Calculated properties

Compound; Space group; Case; Method; Remark; Result; lab value
Ag4BrClI2; I4mm; -; PBE+D3; doubtful: it includes the strain energy of another functional's geometry; E_form -0.41 eV per atom; -
As₄P₃Br₃; Cm, no. 8; 2D sheet, 2 layers; DFT-LDA; doubtful; ionization potential (IP) 5.41 eV; -
Si₂C₃; I4̄m2, no. 119; B_C (site 4 of 4), 3.33% B; DFT (PBE); doubtful; "total spin magnetic moment of the cell 0.450 μB; largest atomic spin magnetic moment 0.060 μB"; -
CdZnSeTe; P3m1; (11-20) surface, 8.6 Å film; MACE-MPA-0 (machine-learned potential); -; surface energy γ 0.20 J/m²; -
monteponite (cadmium monoxide); -; (001)-oriented surface, 11.7 Å film; DFT (PBEsol); -; "mean distance to the closest neighbouring atom 2.348 Å; height difference between the highest and lowest nuclei in the film 9.428 Å; minimum atomic pair distance r_min 2.340 Å"; -
Nb₈CN₇; P3̄m1, no. 164; -; SevenNet-0 (machine-learned potential); -; bulk modulus B0 307 GPa; -
NbWC₂(110) surface; P4/mmm, no. 123; 4.4 Å film; DFT (PBEsol); -; electron work function 3.91 eV; -
CdMgAlGa₃O₈; R3m, no. 160; -; DFT-LDA; -; V/N 10.5 Å3/atom; -
ordered GaTe₀.₅Se₀.₅; P3̄m1, no. 164; -; r2SCAN+D3(BJ); -; calculated direct gap Eg,dir 0.824 eV; GaTe0.5Se0.5 (alloy, monoclinic, C2/m): band gap = 1.8 eV (nanostructure, photoluminescence)
AgAlTe2; R-3m; (11-20) surface, 4.1 Å film; PET-OMAD-S (machine-learned potential); -; surface energy γ 0.19 J/m²; -
PbCdTe₂(112̄0) surface; R3̄m, no. 166; 8.8 Å film; DFT (PBEsol); -; "mean distance to the closest neighbouring atom 2.851 Å; height difference between the highest and lowest nuclei in the film 7.405 Å; minimum atomic pair distance r_min 2.777 Å"; -
Na₂Sb₄O₁₁; R3̄c, no. 167; Va_O[0] (site 3 of 3), 34-atom cell, from the pure elements; DFT-LDA; doubtful: it includes the strain energy of another functional's geometry; defect formation enthalpy ΔHf 3.04 eV; -
WGeSi; Cmcm, no. 63; Ge_Si[0], 36-atom cell, from the pure elements; rSCAN; doubtful: it includes the strain energy of another functional's geometry; defect formation enthalpy ΔHf 0.62 eV; -
PbAs₂O₆; P3̄1m, no. 162; -; DFT (PBE); -; Γ-point frequency of the computational cell's topmost phonon branch 693.0 cm-1; -
Zr₃NbC₄; R3̄m, no. 166; Va_Zr[0] (site 1 of 2), 32-atom cell; DFT (PBEsol); -; "average outward displacement of the defect's nearest neighbors 0.074 Å; maximum atomic displacement in the host lattice 0.080 Å"; -
Fe3Al; Fm-3m; neutral Al vacancy, 32-atom cell; DFT (PBE); -; "density of states within about 0.4 eV of the Fermi energy 0.863 states/eV per atom; spin polarisation near the Fermi level -28.70 %; total spin magnetic moment of the cell 50.59 μB; largest atomic spin magnetic moment 2.431 μB"; -